B1 CdO, under biaxial strain of +1.6% in the (001) plane / r²SCAN / mass density 7.956 g cm⁻³ / nearest-neighbor distance averaged over all atoms 2.326 angstrom / minimum distance from O to its nearest neighbors 2.326 angstrom / d_max from O to its first coordination shell 2.400 angstrom / lattice strain Δd/d0 of the (001) planes -1.515 % [measured: unstrained CdO (cubic, Fm-3m): density = 8.192 g/cm³]
SnAg (space group Cmmm) / r²SCAN / V/N 23.9 Å³/atom
VRbBr3 (space group P63/mmc), +1.5% uniaxial deformation along [1-100] / r²SCAN / max. atomic spin moment ms 2.659 μ_B / strain-induced change in total energy 0.519 meV/atom / uniaxial normal stress (compression negative) 0.385 GPa [measured: unstrained VRbBr3 (P63/mmc): ordered moment = 1.53 μB (for V, neutron diffraction)]
C6H6S6 (space group P21/c) / HSE06+D3 / unit-cell edge length a 8.100 angstrom / cell length b 6.162 angstrom / length of lattice vector c 10.38 angstrom / mass density 1.779 g cm⁻³ / nearest-neighbor distance averaged over all atoms 1.311 angstrom / cell angle beta (conventional cell) 103.0 ° [measured: a = 8.111, b = 6.146, c = 10.242 Å (293 K, X-ray diffraction, on the paper's own axes)]
SiO2 (space group P21/c) / DD-RSH-CAM / calculated minimum direct band gap 11.03 eV [measured: SiO2 (P42/mnm): optical gap = 8.75 eV (single crystal, 290 K, optical absorption threshold)]
IrSnTe (space group P21/c) / mTASK / onset of the high-absorption region (α ≥ 10/μm) 1.440 eV / reflectivity at 589 nm 44.14 % / refractive index n (λ = 589 nm) 4.463 / extinction coefficient k at 589 nm 1.454 / refractive index n (λ = 193 nm) 1.643 / extinction coefficient k at 193 nm 2.529
YbNi2As2 (space group I4/mmm), +2% biaxial strain in the (100) plane / PBEsol / calculated energy band gap 0.00 eV
SnGeSe3 (space group P-31m) / LDA / electronic DOS in a window of about ±0.2 eV centered on the Fermi energy 0.372 states/eV per atom
CuSnO3 (space group R-3) / r²SCAN+rVV10 / electronic DOS in a window of about ±0.2 eV centered on the Fermi energy 0.602 states/eV per atom / degree of spin polarisation around EF -100 % / max. atomic spin moment ms 0.660 μ_B
cubic K2TeBr6 (space group Fm-3m), -1% uniaxial deformation along [001] / DD-PBE0 / calculated energy band gap 3.38 eV [measured: unstrained K2TeBr6 (P21/c): optical gap = 2.17 eV (optical)]
Al4CuNi2 (space group R-3m) / PBEsol / formation enthalpy -0.26 eV per atom
Zn3N2 (space group P63/mmc) / LDA / isotropic shear modulus μ (Hill approximation) 65.87 GPa / modulus of elasticity (Hill average) 174.9 GPa / elastic stiffness c11 266.4 GPa / elastic stiffness c12 157.8 GPa / elastic stiffness c13 99.20 GPa / elastic stiffness c33 279.0 GPa